Computed values

- PbGe<sub>3</sub>Si<sub>2</sub>N<sub>8</sub> (R-3m, no. 166): GGA-PBEsol (remark: doubtful) relative permittivity ε<sub>r</sub> (electronic contribution, averaged over directions) 7.185, lattice thermal conductivity at 300 K, averaged over x, y and z 14.09 W m-1 K-1, κ<sub>lat</sub> ⊥ c at 300 K 12.38 W m-1 K-1, c-axis component of the lattice thermal conductivity tensor at 300 K 17.52 W m-1 K-1, mean κ<sub>lat</sub> of the monoisotopic crystal at T = 300 K 14.37 W m-1 K-1, zero-frequency electronic refractive index (directional average) 2.681
- Ag2B2Te2SSe (C2): r2SCAN meta-GGA (remark: doubtful: the cell and its end members may not have kept one structure) ΔH<sub>mix</sub> relative to Ag<sub>2</sub>B<sub>2</sub>S<sub>3</sub>Se (C2) and Ag<sub>2</sub>B<sub>2</sub>Te<sub>3</sub>Se (C2) 3.625 meV per atom
- L12 Pd3Sn (Pm-3m): DFT-LDA volume per atom 15.3 Å3/atom; vs experiment: volume 15.61 Å³/atom (diffraction)
- ordered Mg<sub>0.5</sub>Cd<sub>0.25</sub>Hg<sub>0.25</sub>Se (Pm, no. 6), +0.5% biaxial strain in the (100) plane: r2SCAN meta-GGA lattice constant a 7.310 Å, lattice parameter b 4.458 Å, unit-cell edge length c 7.412 Å, crystallographic density D<sub>x</sub> 4.846 g/cm3, mean nearest-neighbour distance 2.599 Å, minimum distance from Hg to its nearest neighbors 2.645 Å
- LaOBr (P4/nmm, no. 129), at 0.5 GPa: optB88-vdW (remark: without LO-TO splitting) maximum zone-center phonon frequency (no LO-TO splitting) 438 cm⁻¹
- Ra2ZnF6 (P-3m1), on the lattice of Ba2ZnF6: HSE06 hybrid DFT computed E<sub>g</sub> 8.00 eV
- CdInAsS (R3m): r2SCAN meta-GGA volume per atom 27.1 Å3/atom
- GaAl3As2BiSb (Cm): GGA-PBEsol lowest zone-center optical phonon frequency (negative if imaginary) 37.39 cm⁻¹
- SnO2 (Pbca), +1% biaxial strain in the (001) plane: CAM-B3LYP (remark: doubtful: this method may have relaxed the cell to another structure than the given one; without LO-TO splitting) maximum zone-center phonon frequency (no LO-TO splitting) 743 cm⁻¹; vs experiment: unstrained SnO2 (rutile, P42/mnm): highest zone-centre phonon 779.5 cm⁻¹ (powder, 80 K, Raman spectroscopy)
- YGe<sub>2</sub>TaO<sub>8</sub> (I-4m2, no. 119): PET-OMat-S (machine-learned potential) C44 73.32 GPa, Poisson's ratio ν<sub>H</sub> in the Hill approximation 0.312, aggregate compressional wave velocity V<sub>P</sub> 6.827 km s⁻¹, polycrystalline transverse sound velocity 3.571 km s⁻¹, θ<sub>D</sub> from elastic constants 516.9 K
- Co<sub>5</sub>Si (P2/m, no. 10): v2-sregTM electronic DOS in a window of about ±0.4 eV centered on the Fermi energy 1.057 states/eV per atom, DOS spin polarization near E<sub>F</sub> -62.29 %, maximum atom-resolved spin moment 1.587 μB
- Cu<sub>2</sub>CdGeS<sub>2</sub>Te<sub>2</sub> (Fmm2, no. 42), on the lattice of Cu2CdSnS2Te2: r2SCAN meta-GGA mean nearest-neighbour distance 2.463 Å, mean distance between the germanium site and the 4 closest atoms 2.483 Å
- La2CCl2 (P-3m1), on the lattice of Gd2CCl2: HISS computed E<sub>g</sub> 1.03 eV
- LiRuO<sub>3</sub> (P2<sub>1</sub>/m, no. 11): PBEsol+DMFT largest screened d-shell local moment in the paramagnetic phase 0.622 μB, largest instantaneous d-shell moment m<sub>inst</sub> 1.767 μB, quasi-particle mass in units of the bare band mass 1.662
- YGa<sub>2</sub>Ge<sub>2</sub> (I4/mmm, no. 139): GGA-PBEsol lowest zone-center optical phonon frequency (negative if imaginary) -29.93 cm⁻¹
- BeO (P63/m), at 3 GPa: HSE06 hybrid DFT computed E<sub>g</sub> 8.36 eV; vs experiment: BeO (P63mc) at ambient pressure: band gap 10.6 eV
- LuZrZn<sub>6</sub> (P-6m2, no. 187): r2SCAN meta-GGA formation energy from the elements -0.31 eV atom⁻¹
- V<sub>6</sub>Sn<sub>2</sub>O (P-3m1, no. 164): GGA-PBEsol lowest zone-center optical phonon frequency (negative if imaginary) 125.3 cm⁻¹, phonon-limited in-plane resistivity ρ<sub>ab</sub> at 300 K 80.87 uOhm cm, e-ph resistivity at 300 K (I ∥ c) 36.28 uOhm cm, electron-phonon coupling constant λ 0.311, electron mean free path (EMFP) at 300 K 3.802 nm
- Sr<sub>2</sub>GaSi<sub>3</sub> (Pmm2, no. 25): PET-OMAD-S (machine-learned potential) (remark: without LO-TO splitting) maximum zone-center phonon frequency (no LO-TO splitting) 422 cm⁻¹
- BaMg<sub>2</sub>Zn (R3m, no. 160): MS-PBEl electronic DOS in a window of about ±0.2 eV centered on the Fermi energy 0.810 states/eV per atom, average Fermi velocity 3.963 10⁵ m/s
- TiAl<sub>3</sub>Co<sub>4</sub> (Im-3m, no. 229): r2SCAN meta-GGA (remark: doubtful: a missing or small moment may come from starting with too little spin, or none) formation energy from the elements -0.52 eV atom⁻¹
- BaAg<sub>2</sub>ZnSn (Imm2, no. 44): r2SCAN+SOC formation energy from the elements -0.32 eV atom⁻¹
- Mg4ZnS5 (R-3m): GGA-PBEsol (remark: without LO-TO splitting) maximum zone-center phonon frequency (no LO-TO splitting) 392 cm⁻¹
- FeRuPt2 (P4/mmm): HSE06 hybrid DFT electronic DOS in a window of about ±0.4 eV centered on the Fermi energy 0.464 states/eV per atom, DOS spin polarization near E<sub>F</sub> 1.16 %, maximum atom-resolved spin moment 3.666 μB
- WFe2Ni (P4/mmm): r2SCAN+SOC net magnetic moment μ 0.52 μ_B/atom
- Au<sub>2</sub>Cu<sub>2</sub>TiS<sub>4</sub> (I-42m, no. 121): HSE06 hybrid DFT volume per atom 19.7 Å3/atom
- BeAg2SnTe4 (I-4, tetragonal): SOGGA volume per atom 28.9 Å3/atom
- CaIr<sub>2</sub>SiP (I4mm, no. 107), on the lattice of CaCo2SiP: DFT-LDA electronic DOS in a window of about ±0.2 eV centered on the Fermi energy 0.321 states/eV per atom
- BaTiP<sub>2</sub>O<sub>8</sub> (P-3m1, no. 164): r2SCAN meta-GGA formation energy from the elements -2.95 eV atom⁻¹
- BaCu<sub>2</sub>Sn<sub>2</sub> (C2/m, no. 12): WC (remark: without LO-TO splitting) maximum zone-center phonon frequency (no LO-TO splitting) 207 cm⁻¹
- ZnB2GeO6 (R-3): GGA-PBEsol volume per atom 8.8 Å3/atom
- rock-salt ZrC (Fm-3m), -2% uniaxial strain along [111]: DFT-LDA electronic DOS in a window of about ±0.2 eV centered on the Fermi energy 0.155 states/eV per atom, average Fermi velocity 5.320 10⁵ m/s